When HfZrN$_{2}$ [#123] (-0.5% uniaxial strain along [110]) is calculated with PBE, the volume is 11.9 Å³ per atom.

We ran MACE-MPA-0 (machine-learned potential) on ZnHgSeTe [P3m1] and found that its volume is 30.3 Å³ per atom.

We ran SevenNet-l3i5 (machine-learned potential) on PdNi [P-6m2] and found that its volume is 13.4 Å³ per atom.

When InB$_{3}$N$_{4}$ [#156] is calculated with PET-MAD-S 1.6 (machine-learned potential), the volume is 8.0 Å³ per atom.

When GaAl$_{4}$P$_{5}$ [#44] (at 1.5 GPa) is calculated with SCAN, the volume is 20.1 Å³ per atom.

When Cd$_{3}$Hg$_{2}$S$_{2}$Te$_{3}$ [#8] (+1.5% biaxial strain in the (001) plane) is calculated with Stillinger-Weber (force field), the volume is 30.4 Å³ per atom.

When ZrTiO4 [I41/amd] (+0.5% biaxial strain in the (100) plane) is calculated with rigid-ion Morse (force field), the volume is 12.4 Å³ per atom.

We ran PBE on Ca$_{2}$Ge (dicalcium germanide) [#194] and found that its volume is 27.0 Å³ per atom. As measured, Ca2Ge (P63mc) has a volume of 31.39 Å³/atom (diffraction).

We ran MACE-MPA-0 (machine-learned potential) on In2NP [P3m1] and found that its volume is 20.6 Å³ per atom.

When KScZr2O6 [Amm2] (at 16 GPa) is calculated with PBEsol, the volume is 12.6 Å³ per atom.

When AuAlS$_{2}$ [#160] is calculated with PBEsol, the volume is 21.5 Å³ per atom.

We ran LDA on NaCl-type manganese monotelluride (remark: not the ground state) and found that its volume is 20.4 Å³ per atom. Measurements on it find a volume of 26.73 Å³/atom (diffraction).

We ran r2SCAN on CrGa$_{4}$ [#229] and found that its volume is 17.5 Å³ per atom.

When Li$_{2}$BiNbO$_{6}$ [#83] is calculated with r2SCAN, the volume is 12.0 Å³ per atom.

When CdZnSeTe [#25] (+1% biaxial strain in the (001) plane) is calculated with rev-vdW-DF2, the volume is 29.8 Å³ per atom.

We ran r2SCAN on Cd$_{4}$As$_{2}$Se [#187] (remark: doubtful) and found that its volume is 29.6 Å³ per atom.